- HfTl₂Te₃ in P2₁/m, no. 11: DFT-HSE06 calculated least direct gap 0.59 eV, calculated band gap with spin-orbit coupling 0.38 eV
- SnCdCu₂Te₃Se in Cm, no. 8: Boltzmann equation in r2SCAN+rVV10 share of the lattice thermal conductivity that is tunnelling between modes in r2SCAN with dispersion forces at 300 K 2.12 %, ratio of the best direction's lattice thermal conductivity to the worst's at 300 K by the Boltzmann equation in r2SCAN 1.22, lattice thermal conductivity in its worst direction at 300 K by the Boltzmann equation in r2SCAN 3.71 W/(m K), mean width of the phonons, as a share of their frequency, in r2SCAN with dispersion forces at 300 K 2.3 %, mean lattice thermal conductivity at 300 K by the Boltzmann equation in r2SCAN 4.22 W/(m K)
- copper(I) tetracyanoborate (CuBC₄N₄) in P-43m, no. 215: r2SCAN, of the electrons alone, at long wavelengths birefringence 0.000, refractive index 1.767
- Fe₁₃Ge₂ in C2/m, no. 12, wavelength: 633, thickness: 10: DFT-r2SCAN least plasma energy over polarisations 3.80 eV, ratio of the second-greatest to the greatest of the three principal plasma energies 0.94, reflectance at 633 nm 57 %, plasmonic quality −ε1/ε2 at 633 nm 0.22, lightness L* 78, redness a* 1
- Sn₃NiSr(100) surface in I4mm, no. 107, ISPIN = 1: DFT-r2SCAN surface energy 0.63 J/m2
- In₂Ti₅C₃ in R-3m, no. 166: DFT-r2SCAN density 5.98 g/cm³, energy above competing phases 0 meV/atom, cohesive energy 5.95 eV/atom, states at Fermi level 0.28 per eV per atom
- ScGaN2 in Pna21, wavelength: 248, thickness: 2000, diameter: 80, bias: 5, gap: HSE06, bands: hse06: HSE06, with r2SCAN's spin-orbit correction calculated band gap in the photodiode 4.55 eV
- ScBiO₄ in P2₁2₁2, no. 18: DFT-HSE06 net moment 0.00 μB/atom
- ordered Mg₀.₇₅Zn₀.₂₅O(100) surface in Pm-3m, no. 221: DFT-r2SCAN surface energy 1.02 J/m2
- Co₂YB₂C in I4/mmm, no. 139: DFT-r2SCAN spin polarisation of the current, negative for the minority spin 0.00 %, lowest plasma frequency of any direction 2.69 eV, highest plasma frequency of any direction 3.41 eV, resistivity times mean free path 16.5 10⁻¹⁶ Ω m², resistivity times mean free path, along the best axis 14.6 10⁻¹⁶ Ω m², resistivity times mean free path, along the worst axis 22.4 10⁻¹⁶ Ω m²
- Al₄CoSc₂Si₂ in I4/mmm, no. 139: r2SCAN with the coupling to phonons Sommerfeld coefficient γ in r2SCAN, with any correction for spin-orbit coupling 5.53 mJ/(mol K²)
- WV in Cmmm, no. 65: DFT-r2SCAN net moment 0.00 μB/atom
- Ge₃P₄ in I-42m, no. 121, temperature: 300: Boltzmann equation in r2SCAN mean lattice thermal conductivity at 300 K by the Boltzmann equation in r2SCAN 21.21 W/(m K), lattice thermal conductivity in its worst direction at 300 K by the Boltzmann equation in r2SCAN 20.81 W/(m K), ratio of the best direction's lattice thermal conductivity to the worst's at 300 K by the Boltzmann equation in r2SCAN 1.06, mean width of the phonons, as a share of their frequency, at 300 K by the Boltzmann equation in r2SCAN 0.33 %, share of the lattice thermal conductivity that is tunnelling between modes at 300 K by the Boltzmann equation in r2SCAN 0.35 %
- Cu2Ga2Te3Se in C2: strained cells' levels (r2SCAN, without spin-orbit coupling) electrons' deformation potential 6.6 eV
- YAlGeO5 in Pbam: r2SCAN with independent particles and HSE06's gap, at long wavelengths long-wave birefringence by independent particles 0.044, long-wave refractive index by independent particles 1.85
- rhombohedral bismuth ferrite in R3c, no. 161: r2SCAN+U volume 12.5 Å³/atom; vs experiment: volume = 12.36 Å³/atom (296 K, diffraction)